Computed values

According to TASK, a (010) slab of Ca2MgWN4 (calcium magnesium tungsten nitride) [Pmn2_1] (12.8 Å film) (remark: doubtful) has a calculated minimum direct energy gap of 2.613 eV.
According to HISS, the (11-20) BeBaPH surface [P3m1] (17.9 Å film) has a calculated minimum direct energy gap of 2.698 eV.
According to N12-SX, Ge2Si3 [C2/c] has a calculated minimum direct energy gap of 2.026 eV.
At the TASK level, the (100) Cs2SCl4Br2 surface [I4/mmm] (11.1 Å film) shows a calculated minimum direct energy gap of 2.778 eV.
At the hybrid DFT (HSE06) level, the (100) surface of BeZn3Te4 [I-42m] (14.9 Å film) shows a calculated minimum direct energy gap of 1.803 eV.
At the hybrid DFT (HSE06) level, Cs2SrSn2S4 [C2/m] shows a calculated minimum direct energy gap of 1.539 eV.
According to HSE06+D3, a 2D form of BaBi2O4 (barium bismuth oxide) [R-3m] (3 layers) has a calculated minimum direct energy gap of 3.806 eV.
According to HISS+SOC, the (110) BiCuSF2 surface [Cmcm] (3.7 Å film) has a calculated minimum direct energy gap of 3.758 eV.
According to r2SCAN+D3(BJ), Sr2CaI6 (strontium calcium iodide) [C2/m] has a calculated minimum direct energy gap of 4.198 eV.
At the hybrid DFT (HSE06) level, the (110) intermetallic LaNiBi surface [F-43m] (9.4 Å film) shows a calculated minimum direct energy gap of 0.766 eV.
At the DFT (r2SCAN) level, a (010) slab of Ca3Cu2O5 (calcium copper oxide) [Immm] (3.8 Å film) (remark: doubtful: the gap is so narrow that the bands may be crossed or inverted) shows a calculated minimum direct energy gap of 0.324 eV.
According to HSE06+D3, a 2D form of Al2S2Se [C2/m] (1 layer) has a calculated minimum direct energy gap of 3.698 eV.
At the DFT (PBEsol) level, a thin (001)-oriented layer of CsAgCl2 (cesium silver chloride) (about 11 Å thick, with Au for the outermost Ag) shows a calculated minimum direct energy gap of 1.533 eV.
At the HSEsol+SOC level, MgCdZnTe3 [Imm2] shows a calculated minimum direct energy gap of 1.736 eV and a hole effective mass (harmonic mean over directions) of 0.276 m_0.
According to HSE06@PBE, the (001) rutile HfO2 surface (8.0 Å film) has a calculated minimum direct energy gap of 4.821 eV. When bulk HfO2 (monoclinic, P21/c) is measured, the smallest direct gap is 5.61 eV (powder, 300 K, diffuse reflectance).
At the sX-LDA level, the (010) Ba2GeBi2 surface [C2/m] (9.2 Å film) (remark: doubtful: the gap is so narrow that the bands may be crossed or inverted) shows a calculated minimum direct energy gap of 0.201 eV.
According to DFT-LDA, InGaSe2 (indium gallium selenide) [Imm2] has a calculated minimum direct energy gap of 0.471 eV.
At the hybrid DFT (HSE06) level, a (010) slab of HgZn2O3 (mercury zinc oxide) [Fdd2] (5.1 Å film) shows a calculated minimum direct energy gap of 3.188 eV.
According to vdW-DF2, ScInS3 (scandium indium sulfide) [P2_1/m] has a calculated minimum direct energy gap of 1.789 eV.
According to hybrid DFT (HSE06), a (11-20) slab of Be2HgZnTe4 (beryllium mercury zinc telluride) [P3m1] (8.3 Å film) has a calculated minimum direct energy gap of 2.455 eV.
At the PBEsol+D3 level, Cd5SeTe4 [Imm2] shows a calculated minimum direct energy gap of 0.504 eV. In the lab, Cd5SeTe4 (alloy, F-43m) shows a band gap of 1.43 eV (photoluminescence).
At the hybrid DFT (HSE06) level, the (11-20) surface of PbSnSSe [R3m] (8.4 Å film) (remark: doubtful: the cells may differ in a second way, such as a distortion that only some of them made, so their differences needn't come from the stated change) shows a calculated minimum direct energy gap of 1.558 eV.
At the hybrid DFT (HSE06) level, the (11-20) HgCd4S2Se3 surface [R3m] (6.4 Å film) shows a calculated minimum direct energy gap of 2.224 eV.
According to HISS, the (110) InLaOSe2 surface [Aem2] (10.6 Å film) has a calculated minimum direct energy gap of 2.917 eV.